When nickel selenide [P4/nmm, No. 129] is calculated with DFT (LDA), the mean atomic volume is 16 Å³ per atom. As measured, NiSe (P63/mmc) has a volume of 15.51 Å³/atom (diffraction).
We ran MACE-MPA-0 (machine-learned potential) on cubic perovskite BaMoO3 [Pm-3m] (-1% biaxial strain in the (110) plane) and found that its mean atomic volume is 14 Å³ per atom.
When Ge3Si3N8 [Pm, No. 6] is calculated with PET-MAD-S 1.6 (machine-learned potential), the mean atomic volume is 11 Å³ per atom.
We ran MACE-MPA-0 (machine-learned potential) on KBaHfNbO6 [F-43m, No. 216] and found that its mean atomic volume is 14 Å³ per atom.
We ran DFT-PBEsol on GeSiC [P3m1] and found that its mean atomic volume is 14 Å³ per atom.
When InGa2P3 [Cmc2_1, No. 36] (ε_[100] = +2%, uniaxial) is calculated with GFN1-xTB (tight binding), the mean atomic volume is 24 Å³ per atom.
We ran PET-MAD-S 1.6 (machine-learned potential) on MoCoB [Pnma, No. 62] ((010) biaxial strain, ε = -1%) and found that its mean atomic volume is 10 Å³ per atom. In the lab, unstrained MoCoB (Pnma) shows a volume of 10.39 Å³/atom (diffraction).
We ran PET-MAD-S 1.6 (machine-learned potential) on KGaF4 [I-4m2] and found that its mean atomic volume is 16 Å³ per atom. Measurements on KGaF4 (Pnma) find a volume of 14.56 Å³/atom (diffraction).
When RuMoGe2Si2 [Amm2, No. 38] is calculated with MACE-MPA-0 (machine-learned potential), the mean atomic volume is 14 Å³ per atom.
We ran PET-OMat-S+D3(BJ) (machine-learned potential) on Al8Te4Se3S [P3m1, No. 156] and found that its mean atomic volume is 27 Å³ per atom.
We ran SevenNet-l3i5 (machine-learned potential) on MnAg2Sn [Fm-3m, No. 225] and found that its mean atomic volume is 19 Å³ per atom.
We ran DFT-PBE on wurtzite InN [P63mc] and found that its mean atomic volume is 16 Å³ per atom. Experimentally, it has a volume of 15.39 Å³/atom (diffraction).
We ran DFT-r2SCAN on ZnInGaTe4 [C2, No. 5] ((001) biaxial strain, ε = +1.5%) and found that its mean atomic volume is 33 Å³ per atom.
We ran PET-OMAD-S (machine-learned potential) on PdB3P3 [Amm2, No. 38] and found that its mean atomic volume is 16 Å³ per atom.
We ran DFT (LDA) on InVP2Br2 [P-6m2, No. 187] ((0001) biaxial strain, ε = -0.5%) and found that its mean atomic volume is 22 Å³ per atom.
When Ge3Si2C [Cm] is calculated with GFN1-xTB (tight binding), the mean atomic volume is 20 Å³ per atom.
We ran DFT-PBEsol on CdSnSbBi [R3m] (-0.75% biaxial strain in the (0001) plane) and found that its mean atomic volume is 35 Å³ per atom.
When rock-salt BaTe [Fm-3m] (-1.5% uniaxial strain along [111]) is calculated with PET-OMat-S (machine-learned potential), the mean atomic volume is 44 Å³ per atom. In the lab, unstrained BaTe (Fm-3m) shows a volume of 42.62 Å³/atom (diffraction).
When MgPbSn [Fmmm, No. 69] is calculated with DFT-r2SCAN, the mean atomic volume is 26 Å³ per atom.
When MgCdSSe [Pmm2, No. 25] is calculated with DFT (LDA), the mean atomic volume is 24 Å³ per atom.
When Ge2ZrTiO6 [P4/mmm, No. 123] (P = 8 GPa) is calculated with DFT (LDA), the mean atomic volume is 12 Å³ per atom.
We ran rSCAN on TaV4N5 [R-3m, No. 166] (P = 8 GPa) and found that its mean atomic volume is 9 Å³ per atom.
When ZnTe [P63mc] is calculated with DFT-PBEsol, the mean atomic volume is 28 Å³ per atom. Experiment gives ZnTe (F-43m) a volume of 28.22 Å³/atom (diffraction).
When cubic SrTaO3 is calculated with SevenNet-0 (machine-learned potential), the mean atomic volume is 13 Å³ per atom.
We ran DFT-PBEsol on InGaPAs [R3m, No. 160] and found that its mean atomic volume is 24 Å³ per atom.
We ran DFT (LDA) on NbReB4 [P-6m2, No. 187] and found that its mean atomic volume is 9 Å³ per atom.
When ZrSiC2 [P6_3mc, No. 186] is calculated with DFT-PBEsol, the mean atomic volume is 13 Å³ per atom.
We ran SevenNet-l3i5 (machine-learned potential) on FeCrSi2 [P2_1, No. 4] (ε_[100] = -1.5%, uniaxial) and found that its mean atomic volume is 12 Å³ per atom.
When Ti3Sn [Cmcm] (+2% biaxial strain in the (010) plane) is calculated with MACE-MPA-0 (machine-learned potential), the mean atomic volume is 18 Å³ per atom.
When Sr2GaNbO6 [Fm-3m] is calculated with PET-OMat-S+D3(BJ) (machine-learned potential), the mean atomic volume is 13 Å³ per atom.
When bcc chromium is calculated with DFT-PBEsol (remark: doubtful), the mean atomic volume is 11 Å³ per atom. As measured, Cr (Im-3m) has a volume of 11.99 Å³/atom (diffraction).
When Al2NP [P3m1, No. 156] ((10-10) biaxial strain, ε = -1.2%) is calculated with SCAN, the mean atomic volume is 15 Å³ per atom.